Calculations on Zn5S2Se2Te [I-4m2] with Stillinger-Weber (force field) (remark: without LO-TO splitting) yield an ω_max(Γ) of 443 cm⁻¹.

With PET-OMat-S (machine-learned potential), we obtain for Cs2MoNaF6 [Fm-3m] (-2.4% biaxial strain in the (111) plane) (remark: without LO-TO splitting) an ω_max(Γ) of 482 cm⁻¹.

Calculations on ordered Sn₀.₅Si₀.₅ [Pmma] with DFT (PBE) (remark: without LO-TO splitting) yield an ω_max(Γ) of 387 cm⁻¹.

Calculations on intermetallic NaSn₃ [Pm-3m] with DFT (PBEsol) (remark: without LO-TO splitting) yield an ω_max(Γ) of 173 cm⁻¹.

With PBE+D3(BJ), we obtain for hafnium telluride (HfTe₂) [P-3m1] (remark: without LO-TO splitting) an ω_max(Γ) of 185 cm⁻¹.

Calculations on GeSi₅ [P3m1] (at 1 gigapascals) with Tersoff (force field) (remark: without LO-TO splitting) yield an ω_max(Γ) of 532 cm⁻¹.

With MACE-MPA-0 (machine-learned potential), we obtain for intermetallic CoCu₂ [I4/mmm] (remark: without LO-TO splitting) an ω_max(Γ) of 207 cm⁻¹.

Calculations on osbornite (TiN) (-3% strain applied along the [001] axis) with PET-OMat-S (machine-learned potential) (remark: without LO-TO splitting) yield an ω_max(Γ) of 573 cm⁻¹.

With DFT (PBE), we obtain for titanium oxide (TiO₂) [P4₂/mnm] (using the SnO₂ cell parameters) (remark: without LO-TO splitting) an ω_max(Γ) of 602 cm⁻¹. Experiment gives unstrained TiO2 (rutile, P42/mnm) a highest zone-centre phonon of 826 cm⁻¹ (single crystal, B2g mode).

Calculations on Li2O [Fm-3m] (+2% biaxial strain in the (111) plane, other dimensions held) with PET-MAD-S 1.6 (machine-learned potential) (remark: without LO-TO splitting) yield an ω_max(Γ) of 543 cm⁻¹. In experiments on unstrained Li2O (antifluorite, Fm-3m), the highest zone-centre phonon is 520 cm⁻¹ (powder, Raman spectroscopy).

With DFT (PBEsol), we obtain for intermetallic NiCuAl₂ [P4/mmm] (remark: without LO-TO splitting) an ω_max(Γ) of 357 cm⁻¹.

With DFT (PBE), we obtain for AuCu3-type ScIn₃ [Pm-3m] (remark: without LO-TO splitting) an ω_max(Γ) of 176 cm⁻¹.